DFT results

revTPSS run on Bi2S2Se(010) surface in Immm, 13.8 Å thick finished: VBM depth below vacuum = 5.33 eV
r2SCAN+D4 run on RaSb2O6 in P-31m, (11-20) surface, 8.0 Å film finished: VBM depth below vacuum = 7.12 eV
r2SCAN meta-GGA run on LaAl3O6(001) surface in C2/c, 8.2 Å thick finished: VBM depth below vacuum = 6.13 eV
DFT-LDA run on SnS(100) surface in P4/nmm, 10.4 Å thick finished: VBM depth below vacuum = 4.55 eV [observed: SnS (Pnma): ionisation energy 4.71 eV (single crystal, (100) face, XPS valence band edge and secondary electron cutoff)]
HSE06 hybrid DFT run on In3Ga2P4Sb in R3m, (11-20) surface, 4.1 Å film finished: VBM depth below vacuum = 5.80 eV
DFT (PBEsol) run on Rb2TeO2F4(110) surface in C2/m, 20.7 Å thick finished: VBM depth below vacuum = 5.80 eV
r2SCAN meta-GGA run on SnZnS2, 2D form (remark: doubtful) finished: VBM depth below vacuum = 6.14 eV
HSE06 hybrid DFT run on Zn3SeTe2 in P63mc, (10-10) surface, 7.2 Å film finished: VBM depth below vacuum = 5.76 eV
MGGAC run on Li3PrSb2(10-10) surface in P-3m1, 3.9 Å thick finished: VBM depth below vacuum = 2.94 eV
DFT (PBEsol) run on Sr2PbSnO6(010) surface in P2_1/c, 8.8 Å thick finished: VBM depth below vacuum = 6.05 eV
r2SCAN+rVV10 run on MgPb2S2Se(10-10) surface in P-3m1, 14.0 Å thick finished: VBM depth below vacuum = 4.83 eV
DFT (PBEsol) run on Na2CrF4(010) surface in P2_1/c, 14.0 Å thick finished: VBM depth below vacuum = 2.64 eV
DFT-LDA run on PbF3(001) surface in Fm-3m, 4.5 Å thick finished: VBM depth below vacuum = 8.67 eV
r2SCAN meta-GGA run on Bi5Sb7, film with its surfaces parallel to the (010) planes, t_film ≈ 13 Å, surface ∥ parent {11-20}_hex, As replacing the outermost Sb finished: VBM depth below vacuum = 4.55 eV
HSE12 run on MgCdSSe in P3m1, (11-20) surface, 10.4 Å film finished: VBM depth below vacuum = 6.99 eV
r2SCAN+SOC run on YScAl2N4(11-20) surface in R3m, 6.2 Å thick finished: VBM depth below vacuum = 3.91 eV
DFT-LDA run on SrSeO3(100) surface in Pnma, 18.7 Å thick finished: VBM depth below vacuum = 5.87 eV
r2SCAN meta-GGA run on SiGe in C2, (100) surface, 3.5 Å film, hydrogen-capped finished: VBM depth below vacuum = 6.13 eV
HSE06 hybrid DFT run on Mg2Cd3Se2Te3 in I-4m2, (100) surface, 6.7 Å film finished: VBM depth below vacuum = 6.02 eV
rMS-RPBEl run on In2Te3(10-11) surface in R-3c, 9.2 Å thick finished: VBM depth below vacuum = 5.34 eV
HISS run on Cd2SnSiP4(100) surface in I-4, 11.5 Å thick finished: VBM depth below vacuum = 5.59 eV
r2SCAN meta-GGA run on Li3ClI2(100) surface in Imm2, 6.4 Å thick finished: VBM depth below vacuum = 6.67 eV
DFT (PBEsol) run on CmCl3(0001) surface in P6_3/m, 4.1 Å thick finished: VBM depth below vacuum = 7.44 eV
HSE06+D3(BJ) run on 3R-WS2 in R3m, 2D form, 1 ML finished: VBM depth below vacuum = 6.09 eV [observed: WS2 (R3m): ionisation energy 5.74 eV (film, 1 layer)]
r2SCAN meta-GGA run on BeCuGaSe3(010) surface in Cm, 3.8 Å thick finished: VBM depth below vacuum = 5.43 eV
r2SCAN+D3(BJ)-ATM+SOC run on CsBr3 in R-3m, (11-20) surface, 6.4 Å film finished: VBM depth below vacuum = 6.75 eV
HISS run on Hf3S4Se2, sheet (remark: doubtful) finished: VBM depth below vacuum = 7.02 eV
r2SCAN meta-GGA run on LiBi3O4At2(110) surface in Amm2, 7.9 Å thick finished: VBM depth below vacuum = 4.50 eV
DFT (PBEsol) run on Sc2SbBi(010) surface in Pbcm, 3.6 Å thick finished: VBM depth below vacuum = 4.99 eV
r2SCAN meta-GGA run on Mg2MnSe3 in Imm2, (100) surface, 4.2 Å film (remark: not the ground state) finished: VBM depth below vacuum = 5.87 eV
HSE12s run on GaTaO4(110) surface in C2/m, 3.6 Å thick finished: VBM depth below vacuum = 8.65 eV
HSE06 hybrid DFT run on SnHg3S4 in I-42m, (100) surface, 12.0 Å film finished: VBM depth below vacuum = 5.33 eV